| Formula | Symmetry | System | observed | Theory | Remark | Cell volume per atom [Å³/atom] |
|---|---|---|---|---|---|---|
| Sr2CrReO6 | Fm-3m | -2.4% biaxial strain in the (111) plane | - | PBEsol | doubtful | 11.4 |
| simple cubic Bi | Pm-3m | - | Bi (R-3m): volume 34.99 Å³/atom (4 K, diffraction) | LAK | - | 37.9 |
| Ruddlesden–Popper Sr3Ti2O7 | I4/mmm | -2.4% uniaxial strain along [110] | unstrained Sr3Ti2O7 (I4/mmm): volume 12.92 Å³/atom (diffraction) | rigid-ion Morse (force field) | - | 13.0 |
| CuGaTi2O6 | R3 | - | - | SevenNet-0 (machine-learned potential) | - | 10.6 |
| hexagonal CuSe | - | +1.5% biaxial strain in the (0001) plane | unstrained CuSe (P63/mmc): volume 19.31 Å³/atom (diffraction) | PBE | - | 21.1 |
| Hf3Ni2Si3 | Cmcm | -3% biaxial strain in the (001) plane | unstrained Hf3Ni2Si3 (Cmcm): volume 15.35 Å³/atom (diffraction) | PET-OMat-S (machine-learned potential) | - | 14.7 |
| MgScS2I | I-4m2 | - | - | PET-MAD-S 1.6+D3(BJ) (machine-learned potential) | - | 26.4 |
| ReO3-type WO3 | - | +1.5% uniaxial strain along [111] | unstrained WO3 (P21/c): volume 13.22 Å³/atom (diffraction) | PET-MAD-S 1.6 (machine-learned potential) | - | 13.7 |
| Pd6SiGe2 | P3 | - | - | PBE | - | 15.2 |
| BaAlGeH | P3m1 | - | volume 21.32 Å³/atom (300 K, diffraction) | LDA | - | 20.1 |
| Zn2PCl | P3m1 | -3.6% biaxial strain in the (0001) plane | - | PBE+D3(BJ) | - | 20.9 |
| trigonal Se | - | -0.75% uniaxial strain along [11-20] | unstrained Se (P3121): volume 26.10 Å³/atom (diffraction) | rev-vdW-DF2 | doubtful: it relaxed to a cell whose proportions differ from the given one's by over 8% | 25.1 |
| A15 Nb3Al | Pm-3n | +0.5% uniaxial strain along [110] | - | PBE | doubtful: the cells may differ in a second way, such as a distortion that only some of them made, so their differences needn't come from the stated change | 17.5 |
| PtNi2 | P2/m | - | - | PET-OMat-S (machine-learned potential) | - | 12.6 |
| GeBiSbSe4 | I-4m2 | - | - | SevenNet-0 (machine-learned potential) | - | 28.0 |
| CrSi | P63/mmc | - | CrSi (P213): volume 12.33 Å³/atom (diffraction) | MACE-MPA-0 (machine-learned potential) | - | 17.3 |
| ZnSiO3 | Ibam | - | ZnSiO3 (C2/c): volume 11.05 Å³/atom (diffraction) | SevenNet-0 (machine-learned potential) | - | 14.4 |
| TiPtSi2 | Pmn21 | +3% biaxial strain in the (001) plane | - | PET-MAD-S 1.6 (machine-learned potential) | - | 16.0 |
| B1-MoN | - | - | MoN (P63mc): volume 10.01 Å³/atom (diffraction) | PET-OMAD-S (machine-learned potential) | - | 9.9 |
| ScInO3 | Pm-3m | - | - | PBEsol | - | 12.9 |
| CdZnSn2Sb4 | I-4 | -1% uniaxial strain along [100] | - | MACE-MPA-0 (machine-learned potential) | - | 34.0 |
| rock-salt NaF | Fm-3m | - | volume 12.49 Å³/atom (341 K, diffraction) | PBE | - | 12.9 |
| FeCoNi | Imm2 | - | - | BLYP | - | 11.6 |
| Fe3Co2O5 | R-3m | -0.5% uniaxial strain along [0001] | - | PBEsol | - | 9.4 |